DFT results

- Cu1 In1 Zr1 (P6₃mc, hexagonal): HSE12s computed E_gap 0.00 eV
- ordered Sc₀.₈₇₅Al₀.₁₂₅N (I4/mmm, tetragonal): HSEsol computed E_gap 0.98 eV
- Ge1 S1 (P2₁/m, monoclinic): rVV10 computed E_gap 0.00 eV [observed: Ge1 S1 (Pnma): band gap 1.59 eV (single crystal, room-temperature absorption)]
- Br2 H1 K1 (C2/c, monoclinic): HSE06 computed E_gap 5.59 eV
- Cd1 Mo1 N2 (P6₃/mmc, hexagonal): HSE06 computed E_gap 0.00 eV
- Ag2 Cl6 Pb1 Sr1 (R3̄, rhombohedral), P = 1.5 GPa: r²SCAN+rVV10 computed E_gap 3.59 eV
- half-Heusler YPdSb, (001) in-plane biaxial strain of -2.4%: HSE06 computed E_gap 0.35 eV
- ordered Mg₀.₂₅Cd₀.₇₅S₀.₅Te₀.₅ (Pm, monoclinic): HISS+SOC computed E_gap 1.72 eV
- A15-type V₃Ge, strained +1.2% in shear between [001] and [110]: r2SCAN computed E_gap 0.00 eV [observed: unstrained V3Ge (Pm-3n): band gap 0 eV (a metal, no gap)]
- Co4 Fe1 (I4/m, tetragonal): PBEsol computed E_gap 0.00 eV
- Pb1 S4 Si1 (I4̄, tetragonal): revPBE0 computed E_gap 2.58 eV
- Al4SbN3 (P21): r²SCAN+D3(BJ)-ATM computed E_gap 2.01 eV
- Ba2MgS2Cl2 (I4/mmm): r²SCAN0 computed E_gap 4.50 eV
- ZrHf2SSe5 (P3m1), at 1.5 GPa: rVV10 computed E_gap 0.25 eV
- Au1 Li5 O2 Te1 (P4/mmm, tetragonal): HSEsol computed E_gap 1.80 eV
- ordered Cs₀.₅K₀.₅MgSb₀.₂₅As₀.₇₅ (I4mm, tetragonal): r²SCANh computed E_gap 1.85 eV
- Y2PtGa (Amm2): MS-PBEl computed E_gap 0.00 eV
- Li1 Sc1 Se4 Zn2 (I4̄2m, tetragonal), P = 1.5 GPa: PBEsol0 computed E_gap 3.94 eV
- YVO4 (I41/amd): HSE06 computed E_gap 4.45 eV [observed: band gap 3.8 eV]
- La2PdSi3 (Pmm2), +2% biaxial strain in the (001) plane: TASK computed E_gap 0.00 eV
- Hg1 Na2 Se4 Sn1 (I4̄, tetragonal): rev-vdW-DF2 computed E_gap 0.87 eV
- HgGa2Se4 (P-42m): revTPSS computed E_gap 0.85 eV [observed: HgGa2Se4 (I-4): band gap 1.95 eV]
- Ag1 Li1 (R3̄m, rhombohedral): HSE06 computed E_gap 0.00 eV
- Nb1 Pt2 (Immm, orthorhombic), uniaxially strained by +3% along [010], zero transverse strain: HISS computed E_gap 0.00 eV